DFT (r2SCAN) gives tetragonal Hf$_{2}$SrBaO$_{6}$ [P4/mmm] (remark: doubtful: it includes the strain energy of another functional's geometry) a formation energy per atom of -3.72 eV per atom.
rSCAN predicts that rhombohedral WSnLi$_{2}$Te$_{6}$ [R3] (remark: doubtful: it includes the strain energy of another functional's geometry) has a formation energy per atom of -0.25 eV per atom.
SevenNet-l3i5 (machine-learned potential) gives Nb2Se5 [I4/mmm] a C$_{11}$ of 52.97 GPa, a C$_{12}$ of 55.30 GPa, a C$_{13}$ of 31.55 GPa, a C$_{33}$ of 44.50 GPa and a C$_{44}$ of 5.89 GPa.
RPBE gives trigonal Cr$_{4}$ZrHfN$_{6}$ [P3m1] (remark: doubtful: it includes the strain energy of another functional's geometry) a formation energy per atom of -0.88 eV per atom.
LDA (VWN) gives hexagonal Ag$_{6}$NAs [P$\bar{6}$m2] an average DOS within approximately ±0.2 eV of the Fermi level of 0.414 states/eV per atom.
DFT (PBEsol) gives rhombohedral Zn$_{3}$HgCdS$_{5}$ [R3m] a unit cell dimension a of 3.910 Å, a c-axis length of 48.67 Å, a calculated density of 5.177 g/cc, a ⟨d$_{NN}$⟩ of 2.372 Å, a distance from zinc to the closest atom in its first coordination shell of 2.312 Å and a maximum distance from Zn to its first-shell neighbors of 2.369 Å.
DFT (PBE) predicts that rhombohedral Zn$_{2}$SeTe [R$\bar{3}$m] has an average DOS within approximately ±0.2 eV of the Fermi level of 0.336 states/eV per atom and a mean Fermi speed of 5.746 10⁵ m/s.
PET-OMat-S (machine-learned potential) predicts that cubic AlAgLi$_{2}$ [F$\bar{4}$3m] has a lowest optical-branch frequency at the BZ center (negative for an imaginary mode) of 167.9 cm-1.
PET-OMat-S+D3(BJ) (machine-learned potential) predicts that Bi2Sb2S3Se3 [R3m] has a formation energy per atom of -0.35 eV per atom.
PET-OMat-S (machine-learned potential) predicts that ZrMoMn2Ru4 [R-3m] (-1.5% biaxial strain in the (0001) plane) has an energy difference ΔE with respect to the unstrained lattice of 7.938 meV atom⁻¹ and a ⟨σ$_{∥}$⟩ (tension positive) of -5.695 GPa.
PET-MAD-S 1.6+D3(BJ) (machine-learned potential) predicts that rhombohedral Cd$_{7}$S$_{4}$Se$_{3}$ [R3m] (remark: without LO-TO splitting) has a highest phonon wavenumber at q = 0 (without LO–TO splitting) of 298 cm-1.
DFT (r2SCAN) predicts that a nanosheet of SnHfS$_{2}$Se$_{2}$ (remark: doubtful: it includes the strain energy of another functional's geometry) has a formation energy per atom of -1.01 eV per atom.
PET-OMat-S (machine-learned potential) gives trigonal Al$_{2}$AsSb [P3m1] (+3% uniaxial strain along [1-100]) a mean atomic volume of 27.2 A^3/atom.
DFT (PBEsol) predicts that Ru7Ir3 [P3m1] has an average DOS within approximately ±0.2 eV of the Fermi level of 0.795 states/eV per atom.
DFT (PBEsol) gives tetragonal Ti$_{2}$ScKO$_{6}$ [I$\bar{4}$2m] a m$_{e}$* of 1.27 m_e.
DFT (PBE) predicts that trigonal AlGaInP$_{3}$ [P3m1] (+4.5% shear strain between [0001] and [11-20]) (remark: doubtful) has an ε$_{s}$ of 12.8.
DFT (PBEsol) gives orthorhombic SnC$_{2}$O$_{6}$ [C222] a calculated density of 3.670 g/cc, a ⟨d$_{NN}$⟩ of 1.439 Å, a unit cell dimension a of 4.435 Å, a length of lattice vector b of 8.840 Å, a c-axis length of 5.510 Å and an avg. NN distance at the C site (4 neighbors) of 1.389 Å.
Measurements on Nb (Im-3m) find a volume of 18.56 Å³/atom (diffraction). DFT (PBEsol) predicts that face-centered cubic Nb has a mean atomic volume of 18.2 A^3/atom.
DFT (PBEsol) gives rhombohedral WTaC$_{2}$ [R$\bar{3}$m] (+3.6% uniaxial strain along [0001]) an average DOS within approximately ±0.2 eV of the Fermi level of 0.387 states/eV per atom and a mean Fermi speed of 7.539 10⁵ m/s.
DFT (PBEsol) predicts that hexagonal BiNa$_{3}$ [P6$_{3}$/mmc] has a mean atomic volume of 29.0 A^3/atom.
DFT (PBE) predicts that orthorhombic Ni$_{9}$Pt$_{2}$Fe [Cmmm] (+3% biaxial strain in the (001) plane) has a maximum distance from Fe to its first-shell neighbors of 2.642 Å and a strain perpendicular to the (001) plane of -3.813 %.
HSE03 gives a nanosheet of Sn$_{3}$WS$_{7}$Se a computed band gap of 0.00 eV.
hybrid DFT (HSE06) gives rhombohedral YbNaS$_{2}$ [R$\bar{3}$m] (-1% uniaxial strain along [0001]) (remark: 4f levels left out) a computed smallest direct gap of 4.338 eV.
PET-OMat-S (machine-learned potential) gives CuAu-I-type Ga$_{2}$AsSb (remark: without LO-TO splitting) a highest phonon wavenumber at q = 0 (without LO–TO splitting) of 231 cm-1.